{"compound": "BaTcSi", "space_group": "P4/nmm", "method": "optB86b-vdW", "volume per atom [Å^3/atom]": 24.3}
{"compound": "Y2NiWO7", "space_group": "Imma", "method": "r²SCAN", "volume per atom [Å^3/atom]": 12.1}
{"compound": "NaSrP", "space_group": "P-62m", "method": "r²SCANh", "volume per atom [Å^3/atom]": 25.3}
{"compound": "tetragonal rubidium hexaiodostannate(IV)", "method": "r²SCAN+rVV10", "volume per atom [Å^3/atom]": 41.7, "experiment": "Rb2SnI6 (Fm-3m): volume = 43.36 Å³/atom (diffraction)"}
{"compound": "KNiCrF6", "space_group": "P4mm", "method": "r²SCAN+U", "volume per atom [Å^3/atom]": 13.7}
{"compound": "BaSnS2", "space_group": "P21/c", "method": "r²SCAN+rVV10", "volume per atom [Å^3/atom]": 28.8, "experiment": "volume = 28.57 Å³/atom (diffraction)"}
{"compound": "LiCuMnSe2", "space_group": "P3m1", "method": "r²SCAN", "volume per atom [Å^3/atom]": 19.0}
{"compound": "LiCuS", "space_group": "P-42m", "method": "r²SCAN", "volume per atom [Å^3/atom]": 16.8}
{"compound": "cadmium dihydroxide", "space_group": "P31m", "method": "r²SCAN+D3", "volume per atom [Å^3/atom]": 9.9, "experiment": "Cd(OH)2 (Cm): volume = 9.85 Å³/atom (diffraction)"}
{"compound": "BaCu2P4", "space_group": "Fddd", "method": "r²SCAN+rVV10", "volume per atom [Å^3/atom]": 18.5}
{"compound": "TlCu2Te2", "space_group": "I4/mmm", "method": "HSEsol", "volume per atom [Å^3/atom]": 23.8}
{"compound": "Sr2LaAl2NbO9", "space_group": "P-3m1", "method": "r²SCAN", "volume per atom [Å^3/atom]": 11.5}
{"compound": "LAH", "space_group": "Cc", "method": "r²SCAN", "volume per atom [Å^3/atom]": 15.7, "experiment": "LiAlH4 (P21/c): volume = 11.47 Å³/atom (diffraction)"}
{"compound": "C14 Laves phase TiFe2", "method": "r²SCAN", "volume per atom [Å^3/atom]": 13.3, "experiment": "volume = 13.00 Å³/atom (diffraction)"}
{"compound": "TaNbWOs", "space_group": "Pnma", "method": "PBE", "volume per atom [Å^3/atom]": 16.5}
{"compound": "Cs2AlH2(BH4)", "space_group": "Cmcm", "method": "r²SCAN", "volume per atom [Å^3/atom]": 19.8}